First-principles data

Compound, Space group, System, Method, Result, measured
alpha-SrSiO₃, "C2/c, no. 15", (010) in-plane biaxial strain of -0.5%, DFT-r2SCAN, theoretical smallest direct gap 5.379 eV, -
BaZrIrAl, "F4̄3m, no. 216", -, rSCAN, theoretical smallest direct gap 0.737 eV, -
ordered Mg₀.₅Zn₀.₅O, "C2/m, no. 12", at 16 gigapascals, DFT-HSE06, theoretical smallest direct gap 4.584 eV, "Mg0.5Zn0.5O (alloy, P63mc): band gap 4.5 eV (film)"
Ba₃SiO, "Imma, no. 74", -, DFT-HSE06, theoretical smallest direct gap 0.374 eV; directionally averaged hole effective mass (harmonic mean) 0.215 m_e, -
ordered Cd₀.₂₅Hg₀.₂₅Zn₀.₅Te, "Pm, no. 6", (001) in-plane biaxial strain of -1.2%, DFT-PBEsol, theoretical smallest direct gap 0.392 eV, -
beta′-MoO₃, -, at 1.5 gigapascals, DFT-PBEsol, theoretical smallest direct gap 1.587 eV, "MoO3 (orthorhombic alpha-MoO3, Pnma): smallest direct gap 3.2 eV (nanostructure, diffuse reflectance spectroscopy)"
LiCuBi₂O₂S₂, "P4̄m2, no. 115", -, N12-SX, theoretical smallest direct gap 1.799 eV; median of the energy distribution of optical transitions 5.846 eV, -
Rb2PdH6, Fm-3m, -0.5% biaxial strain in the (001) plane, DFT-HSE06, theoretical smallest direct gap 4.529 eV; strain energy Es 0.070 meV/atom; avg. in-plane stress (+ = tension) -0.132 GPa, -